Calculated properties

K2WCl6 in Fm-3m by LAK -> electronic density of states near the Fermi level (within about 0.2 eV) 1.198 states/eV per atom
2H-SnS2 in P-3m1, +0.75% biaxial strain in the (0001) plane by PBE+D3(BJ) -> elastic stiffness constant C33 30.21 GPa, elastic stiffness constant C44 12.16 GPa, strain energy Es 1.008 meV atom⁻¹, ⟨σ∥⟩ (tension positive) 1.044 GPa, Hill-averaged Poisson ratio 0.231 [measured: unstrained SnS2 (2H (also labelled 1T), trigonal berndtite, P-3m1): C33 39 GPa (single crystal, 295 K, rho*v_L^2 from time-domain Brillouin scattering velocity)]